Calculated properties

ReAlGe [I4mm], pair: Al Ge by a learned potential → cost of the cheapest exchange of two atoms by a learned potential, in cells that it relaxed and DFT didn't 0.37 eV, height of the lowest other order in the smallest cells, or in any if it lies clearly below the crystal, by a learned potential, in cells that it relaxed and DFT didn't 29 meV per atom
Ti6Ga2C [P-3m1] by DFT (PBEsol) → volume 15 Å³ per atom
CsHg2Br5 [P2_1/m] by r²SCAN+rVV10 → volume 34 Å³ per atom; vs expt.: volume = 35.19 Å³/atom (diffraction)
barium calcium tungsten oxide(001) [I4/m] by HSE06, as a correction to r²SCAN (remark: from the mean of two faces 1.1 eV apart; about 1.4 eV less on a face of like energy) → electron affinity by HSE06 1.42 eV, ionisation energy by HSE06 at the most stable face 5.83 eV
ScPtIn [P-62m], face: (1 0 0) by r²SCAN+rVV10, with faces that a learned potential relaxed and DFT didn't → formation energy of a 5 nm particle, from slabs that a learned potential relaxed and DFT didn't -0.778 eV per atom
SrSeO3 [P21/m] by HSE06 hybrid DFT → calculated band gap 5.0 eV
TlAsO3 [R-3] by rev-vdW-DF2 → calculated band gap 2.5 eV
PdCu6 [R-3m], (11-20) surface by r2SCAN meta-GGA → surface energy 1.6 J/m²
ordered TiGe0.25Si0.75 [P2_1/m] by the RPA on formation and cohesion (on r²SCAN's orbitals) (remark: from hcp Ti) → formation energy by the RPA -0.66 eV per atom
UV2O6 [P-31m] by r²SCANh → formation energy -3.1 eV per atom
LiMg2Ga [Fm-3m] by r2SCAN meta-GGA → shear modulus 31 GPa, Young's modulus 75 GPa
Li3Pd3Tl2 [R3m] by r2SCAN meta-GGA → volume 16 Å³ per atom